Computed values

GW (G₀W₀@PBE) gives ordered In0.5Al0.5N (No. 156) (+2.25% uniaxial strain along [1-100], other dimensions held) a calculated Eg of 1.70 eV. In experiments on In0.5Al0.5N (alloy, wurtzite, P63mc), the optical gap is 2.56 eV (film, sputtered on sapphire, degenerate n-type 10^20-10^21 cm-3, Burstein-Moss shifted).

HSE06@PBE gives InLiH2F2 (No. 160) (at 2 GPa) a calculated Eg of 3.21 eV.

revPBE gives RhCo4Ag (No. 174) (+4.5% biaxial strain in the (10-10) plane) a calculated Eg of 0.00 eV.

GW (G₀W₀@PBE) predicts that ordered Hf0.25Ti0.75O2 (No. 12) (+1.5% shear strain between [100] and [010]) (remark: doubtful: differences from other cells or methods may come from unequal k-meshes, smearings or other settings) has a calculated Eg of 3.34 eV.

DFT (LDA) gives ordered PbSe0.5Te0.5 (No. 166) a calculated Eg of 0.45 eV. Experimentally, PbSe0.5Te0.5 (alloy, Fm-3m) has a band gap of 0.3 eV (300 K, optical gap).

DFT-r2SCAN gives PdPtZn2 (P4/mmm) a calculated Eg of 0.00 eV.

GW (G₀W₀@PBE) gives TiSn3O8 (No. 121) a calculated Eg of 2.65 eV.

DFT-PBEsol predicts that SbAlP2 (No. 115) (on the lattice of GaAlP2) has a calculated Eg of 0.00 eV.

HSE06@PBE gives Cd3Bi2S2Cl8 (No. 12) a calculated Eg of 3.71 eV.

GLLB-SC gives CuPt-ordered GaP0.5As0.5 a calculated Eg of 1.78 eV. As measured, GaP0.5As0.5 (alloy, F-43m) has a band gap of 2.0 eV (300 K).

DFT-r2SCAN gives Pb3Hf2O7 (No. 139) a calculated Eg of 2.48 eV.

GW (G₀W₀@PBE) predicts that Mg2ZnO3 (I4/mmm) (+1.6% uniaxial strain along [100]) has a calculated Eg of 4.31 eV.